First-principles data

| formula | symmetry | theory | mean atomic volume [A^3/atom] | expt. |
|---|---|---|---|---|
| YInS3 | P21/m | HSE06+D3 | 26.2 | - |
| Sc4SeS2 | Cmcm | r2SCAN+rVV10 | 19.0 | - |
| PtBiSb | P213 | r2SCAN | 24.4 | - |
| DyHfF7 | P21 | r2SCAN | 15.3 | - |
| YHSe | P-6m2 | r2SCAN | 16.7 | - |
| Sc4Hf3O12 | P-1 | r2SCAN | 11.6 | - |
| Na2CrO4 | Cmcm | r2SCAN+U | 13.5 | volume 13.84 Å³/atom (diffraction) |
| MgIn2Te4 | I-4 | HSE06 | 36.1 | - |
| GdCu3Al2 | Cmmm | r2SCAN | 15.8 | - |
| Sc2Ge3 | Immm | r2SCAN | 18.9 | - |
| Sr2MgCu2 | Immm | r2SCAN+rVV10 | 26.1 | - |
| Rb2MgV2O7 | P-421m | r2SCAN+U | 17.8 | - |